DFT results

When TiCoNiSi₆ (P3m1) is calculated with MACE-MPA-0 (machine-learned potential), the VRH shear modulus G is 61.41 GPa, the E_Hill is 159.9 GPa, the single-crystal elastic constant C11 is 202.4 GPa, the single-crystal elastic constant C12 is 99.79 GPa, the single-crystal elastic constant C13 is 88.43 GPa and the single-crystal elastic constant C33 is 257.4 GPa. We ran r²SCAN+rVV10 on a (112̄0)-oriented surface of Al₂CO (aluminium monoxycarbide) (P6̄m2) (6.9 Å thin film) and found that its conduction band minimum below the vacuum level is 2.8 eV. We ran HSE03 on a sheet of InGaTe2 (P63mc) (1 layer) (remark: doubtful) and found that its conduction band minimum below the vacuum level is 3.7 eV. We ran optB86b-vdW on the (100) surface of Ag3Cd (Pnnm) (10.0 Å film) (remark: doubtful: it includes the strain energy of another functional's geometry) and found that its surface energy γ is 1.1 J/m². We ran PBE on MoReS₂Te₂ (Imm2) and found that its mean density of states in a window of roughly ±0.4 eV centred on E_F is 0.396 states/eV per atom. When a Sb-on-Ge substitution (site 1 of 5) in Ge₅SiN₈ (Pm) (site fraction 1/10) is calculated with LDA (remark: doubtful: it includes the strain energy of another functional's geometry), the energy of substitution is 4.0 eV. We ran HSE06@PBE on the (110) surface of Na2HF (P4/mmm) (9.4 Å film) and found that its VBM depth below vacuum is 5.2 eV. When GeSiO4 (P21) is calculated with PBE, the a is 5.064 angstrom, the length of lattice vector b is 5.101 angstrom, the c is 7.136 angstrom, the volumetric mass density is 2.968 g/cc, the mean nearest-neighbour distance is 1.685 angstrom and the angle between the a and c axes of the conventional cell is 90.27 °. When a (010)-oriented surface of TaNbAs₂ (Imm2) (3.4 Å thin film) is calculated with PBEsol, the surface energy γ is 2.0 J/m². When a neutral C vacancy (3-fold site) in WSiC2 (R3m) (28-atom cell) is calculated with revPBE, the mean density of states in a window of roughly ±0.4 eV centred on E_F is 0.318 states/eV per atom. When a (112̄0) slab of MoC (molybdenum monocarbide) (t ≈ 7 Å, outermost C atoms replaced with Ge) is calculated with LDA, the calculated energy gap is 0.0 eV. We ran PBE on Ta substituting for Zr in Mg2Zr3O8 (P63mc) (1 in 6) and found that its energy of substitution is 2.7 eV. We ran PBEsol on a neutral O vacancy (site 3 of 4) in LiNiP2O7 (C2) (33-atom cell, from the pure elements) and found that its formation energy E_f is 1.7 eV. We ran MACE-MPA-0 (machine-learned potential) on a (110)-oriented surface of SiGeC₂ (P4/mmm) (4.2 Å thin film) and found that its surface energy γ is 0.4 J/m². When a Cd-on-Ga substitution in GaBi (gallium bismide) (P4/nmm) (dopant: Cd, 25%) is calculated with LDA, the mean density of states in a window of roughly ±0.4 eV centred on E_F is 0.471 states/eV per atom. When a Ga-on-Co substitution in Co₃PdSi₄ (R3) (site fraction 1/12) is calculated with PBEsol, the a is 6.385 angstrom, the c is 7.953 angstrom, the ⟨d_NN⟩ (dopant site, 13-fold coordination) is 2.642 angstrom and the relative change in volume per atom is 2.475 %. We ran PBE+U on a (010)-oriented surface of CrF₂ (chromous fluoride) (P2₁/c) (9.3 Å thin film) and found that its VBM depth below vacuum is 5.4 eV. In experiments on LiAg (Pm-3m), the volume is 15.90 Å³/atom (diffraction). When β-LiAg (Pm3̄m) is calculated with r²SCAN+D3(BJ), the volume per atom is 15 Å^3/atom. We ran PBE+U on the (010) surface of Li2FeCoO4 (C2/m) (4.2 Å film) and found that its largest on-site spin moment is 3.794 μB. When bulk CdSnAs2 (I-42d) is measured, the band gap is 0.26 eV. We ran r2SCAN on the (110) surface of chalcopyrite CdSnAs2 (I-42d) (8.7 Å film) and found that its calculated E_g^dir is 1.004 eV. When Na5Cl3I2 (C2/m) is calculated with PET-OMat-S (machine-learned potential), the volume per atom is 28 Å^3/atom. When ScInN₂ (C2/m) is calculated with LDA, the mean bond length at the In site for 6-fold coordination is 2.297 angstrom. When NaLiCu₂O₄ (P1̄) is calculated with LDA, the heat of formation is -1.3 eV/atom. We ran AM05 on a (110)-oriented surface of SrCa (P4/mmm) (11.5 Å thin film) and found that its surface energy γ is 0.4 J/m². When a (001)-oriented surface of Ta₃GeSi₅ (C2) (13.2 Å thin film) is calculated with PBEsol, the mean density of states in a window of roughly ±0.2 eV centred on E_F is 0.642 states/eV per atom. In experiments on bulk RuSb2 (marcasite, Pnnm), the band gap is 0.29 eV (single crystal, electrical resistivity). We ran LAK on a (010)-oriented surface of marcasite-type ruthenium diantimonide (6.7 Å thin film) and found that its calculated energy gap is 0.0 eV. When WTiMo₂Te₈ (Pmm2) is calculated with rev-vdW-DF2, the mean density of states in a window of roughly ±0.4 eV centred on E_F is 0.445 states/eV per atom. Measurements on Cs2TeI6 (Fm-3m) find a = 11.7 Å. When vacancy-ordered double perovskite cesium hexaiodotellurate(IV) is calculated with r2SCAN, the a is 11.90 angstrom. In the lab, GaAs (F-43m) shows an electron affinity of 4.07 eV (300 K). When the (10-10) surface of wurtzite GaAs (P63mc) (13.8 Å film) is calculated with PBE, the conduction band minimum below the vacuum level is 4.0 eV. We ran PBE+D3(BJ) on GeSSe (P3m1) and found that its a is 3.512 angstrom and its c is 5.837 angstrom. When MgCd₂Hg₃S₆ (Cm) is calculated with r2SCAN, the heat of formation is -0.7 eV/atom. We ran r2SCAN on a (112̄0)-oriented surface of Al₄PAs₂Sb (R3m) (10.2 Å thin film) and found that its conduction band minimum below the vacuum level is 4.5 eV.